| Crystal | Symmetry | System | Theory | Remark | Atomic volume [Å³ per atom] | measured |
|---|---|---|---|---|---|---|
| YPd6Sb | P4/mmm | - | DFT (PBEsol) | - | 16.2 | - |
| Ca2N (calcium subnitride) | No. 166 | - | rVV10 | - | 23.8 | volume = 24.02 Å³/atom (298 K, diffraction) |
| Nb4Mo3Ni2 | No. 164 | -0.75% uniaxial strain parallel to [1-100] | SevenNet-l3i5 (machine-learned potential) | - | 15.9 | - |
| YPd4Cu2Al | R-3m | - | DFT (PBEsol) | - | 15.0 | - |
| PtS (platinous sulfide) | No. 84 | (100) in-plane biaxial strain of -1% | DFT (PBEsol) | - | 16.7 | unstrained PtS (P42/mmc): volume = 18.36 Å³/atom (diffraction) |
| Mn4Pt5 | No. 139 | - | PET-OMat-S (machine-learned potential) | - | 15.1 | - |
| Sc7Ni2Te2 | Imm2 | +1.5% uniaxial strain along [100] | hybrid DFT (HSE06) | - | 21.7 | - |
| Bi2Ga2Se3Te3 | R3m | - | r2SCAN+rVV10 | - | 28.2 | - |
| Fe2Ir3 | No. 12 | ↑↑ spin arrangement | DFT (r2SCAN) | doubtful | 13.5 | - |
| Ba3Sc2HfO9 | No. 164 | (0001) in-plane biaxial strain of -0.5% | DFT (r2SCAN) | - | 14.5 | - |
| HfTi2Zn2Al2 | No. 12 | - | SevenNet-0 (machine-learned potential) | - | 16.4 | - |
| Li4Zn3 | No. 166 | initial structure: C2/m | DFT (r2SCAN) | - | 14.5 | - |